Calculated properties

PET-MAD-S 1.6 (machine-learned potential) gives hexagonal TaB2 ((10-10) in-plane biaxial strain of +2.4%) a volume of 9.4 A^3/atom. Experimentally, unstrained TaB2 (P6/mmm) has a volume of 8.90 Å³/atom (diffraction). LDA (VWN) gives Ti3Ru (Fm-3m, #225) a net magnetization of 0.00 μB/atom. r2SCAN+SOC predicts that AgMgBi (C2/m) has a density of electronic states g(E) within roughly 0.2 eV on either side of the Fermi level of 0.086 states/eV per atom. r²SCAN predicts that YbIn2Sb2 (P-3m1) has a lowest ω_opt(Γ) (< 0 if imaginary) of 22.87 cm⁻¹.